First-principles data

At the PBE level, trigonal Al1 B1 N2 in P3m1 (-1.6% equibiaxial strain in (0001)) shows a calculated energy gap of 3.92 eV.

According to PBE, NaNbO3 in R3m (+1.6% biaxial strain in the (0001) plane) has a cell volume per atom of 13.0 Å3/atom. Experimentally, unstrained NaNbO3 (Pbcm) has a volume of 11.88 Å³/atom (diffraction).

According to PBE+D4, monoclinic sodium hydroxide (+1% equibiaxial strain in (001)) has an average high-frequency dielectric constant of 2.396 and a static refractive index n(0) averaged over directions of 1.548. In experiments on unstrained NaOH (orthorhombic, Cmcm), the refractive index is 1.457 (at 589 nm, least principal value).

At the PET-OMat-S (machine-learned potential) level, trigonal Fe2 Ni1 in P-3m1 ((10-10) biaxial strain, ε∥ = +1.5%, ε⊥ = 0) shows a strain energy per atom of 6.117 meV atom⁻¹ and an average in-plane stress (tensile positive) of 5.482 GPa.

According to PBE0@PBE, wurtzite AlP in P63mc (at 1 GPa) has a calculated energy gap of 3.32 eV. In experiments on AlP (zincblende, F-43m) at ambient pressure, the band gap is 2.45 eV (298 K, indirect).

According to PBEsol, tetragonal magnesium metatitanate (MgTiO3) in P4mm (remark: doubtful: the cell is unstable against strain in DFT) has a second-order elastic constant C11 of 178.4 GPa, a second-order elastic constant C12 of 38.24 GPa, a second-order elastic constant C13 of 49.48 GPa, a second-order elastic constant C33 of 69.11 GPa and a second-order elastic constant C44 of -156.9 GPa.

At the r2SCAN+rVV10 level, Ge2Ga2Te5 in P-3m1 (remark: doubtful: the k-mesh, or the interpolation on it, may be too coarse) shows an electronic density of states near the Fermi level (within about 0.2 eV) of 0.313 states/eV per atom.

According to PBE, hexagonal Mo1 Rh3 in P6_3/mmc (keeping the MoCo3 lattice) (remark: doubtful) has an electronic density of states near the Fermi level (within about 0.2 eV) of 0.621 states/eV per atom.

According to PBE, wurtzite InAs in P63mc has a B0 of 50 GPa. As measured, InAs (zincblende, F-43m) has a bulk modulus of 60 GPa.

At the GW (G0W0@PBE) level, 1T-SnSe2 in P-3m1 (+1.5% uniaxial strain along [11-20], other dimensions held) shows a calculated smallest direct gap of 1.169 eV. When unstrained SnSe2 (CdI2 type, P-3m1) is measured, the smallest direct gap is 1.97 eV (single crystal, 77 K, allowed direct transitions, optical absorption edge).

According to PBE, trigonal Ge1 Ir7 Si1 in P3m1 has a cell volume per atom of 15.3 Å3/atom.

At the LDA level, Sc4InAlN6 in C2/m shows a calculated smallest direct gap of 1.030 eV.

At the PBE level, rhombohedral Cd1 Mg1 S1 Se1 in R3m shows a calculated density of 4.931 g/cm³, a mean nearest-neighbour distance of 2.713 Å, an a-axis length of 3.892 Å, a cell length c of 19.08 Å and a mean bond length between the Cd site and its 6 nearest neighbours of 2.800 Å.

According to PBE, HfCr6Ga6 in Immm has an a-axis length of 5.019 Å, a unit-cell edge length b of 8.600 Å and a cell length c of 8.617 Å.

At the PBEsol level, zincblende mercuric selenide in F-43m ((001) biaxial strain, ε∥ = +2.4%, ε⊥ = 0) (remark: without LO-TO splitting) shows a maximum zone-center phonon frequency (no LO-TO splitting) of 112 cm^-1. In the lab, unstrained HgSe (F-43m) shows a highest zone-centre phonon of 133 cm⁻¹ (90 K, Raman scattering).

According to PBEsol, rutile TiO2 in P42/mnm (+1.5% biaxial strain in the (001) plane) (remark: without LO-TO splitting) has a maximum zone-center phonon frequency (no LO-TO splitting) of 769 cm^-1. Experiment gives unstrained TiO2 (rutile, P42/mnm) a highest zone-centre phonon of 826 cm⁻¹ (B2g, highest Raman-active mode).

At the PBE0@PBE level, KF in Fm-3m (+0.8% biaxial strain in the (001) plane) shows a calculated energy gap of 9.10 eV. Measurements on unstrained KF (rocksalt, Fm-3m) find a band gap of 10.7 eV.

According to PBEsol, KAgBrI in R3m (at 1.5 GPa) has a hole effective mass (harmonic mean over directions) of 0.749 mₑ.

According to LDA, orthorhombic Si3 Sn2 in Imm2 (keeping the Ge2Si3 lattice) has an electronic density of states near the Fermi level (within about 0.2 eV) of 0.083 states/eV per atom.

According to PBE, body-centered cubic aluminum has a calculated energy gap of 0.00 eV. In the lab, Al (phase not stated) shows a band gap of 0 eV (a metal, no gap).

According to PBE, tetragonal Ba1 Ge2 Mn1 in I4/mmm has an electronic density of states near the Fermi level (within about 0.2 eV) of 0.704 states/eV per atom and a maximum spin magnetic moment on a single atom of 2.484 μB.

At the SevenNet-l3i5 (machine-learned potential) level, cubic BZO in Pm-3m (remark: without LO-TO splitting) shows a maximum zone-center phonon frequency (no LO-TO splitting) of 472 cm^-1. As measured, BaZrO3 (Pm-3m) has a highest zone-centre phonon of 520 cm⁻¹ (cubic perovskite, ceramic, IR spectroscopy).

According to PBEsol, Ca2NiWO6 in Fm-3m has a minimum optical phonon frequency ω_min at the Γ point (imaginary modes negative) of -220.9 cm^-1.

According to PBEsol, tetragonal Ge2 Si1 Ta1 in P-4m2 has a cell volume per atom of 23.0 Å3/atom.

At the PBE level, tetragonal Hf3 O8 Si1 in I-42m shows an effective mass of electrons of 1.34 mₑ.

According to r2SCAN, monoclinic Ge3 Si3 Sn2 in Cm (+1.6% strain applied along the [001] axis) has a maximum distance from Sn to its first-shell neighbors of 2.724 Å.

According to PBEsol, rhombohedral C1 N3 Ti4 in R-3m ((0001) biaxial strain, ε∥ = +3%, ε⊥ = 0) has a calculated energy gap of 0.00 eV.

At the PBE level, rhombohedral Cd1 Hg1 S1 Te1 in R3m (-3% equibiaxial strain in (0001)) shows a strain perpendicular to the (0001) plane of 2.345 %.

According to HSE06@PBE, trigonal B1 In1 N2 in P3m1 has a calculated energy gap of 1.88 eV.

According to vdW-DF2, trigonal C1 Hf1 N2 Ti2 in P3m1 (+1% equibiaxial strain in (0001)) has a cell volume per atom of 11.4 Å3/atom.

At the PBEsol level, orthorhombic Ge1 Si1 Sn2 in Pmm2 shows an enthalpy of formation of 0.11 eV per atom.

At the r2SCAN level, trigonal Ag14 Fe2 O9 in P-3 shows a net spin moment of 0.00 μ_B/atom.